With GW (G0W0@PBEsol), we obtain for rhombohedral BaTiO3 (R3m) (+2% biaxial strain in the (0001) plane) a calculated band gap of 4.5 eV. Experimentally, unstrained BaTiO3 (tetragonal perovskite) has a band gap of 3.2 eV (approximate value). With LDA, we obtain for Ir3 La1 (#166) (P = 8 GPa) a volume of 17 Å³ per atom. With LDA, we obtain for magnesium silicon phosphide (MgSiP2) (#33) a volume of 20 Å³ per atom. Experiment gives MgSiP2 (I-42d) a volume of 20.65 Å³/atom (diffraction). With GFN1-xTB (tight binding), we obtain for indium nitride (InN) a bulk modulus of 77 GPa. In experiments on it, the bulk modulus is 144 GPa (wurtzite, X-ray diffraction).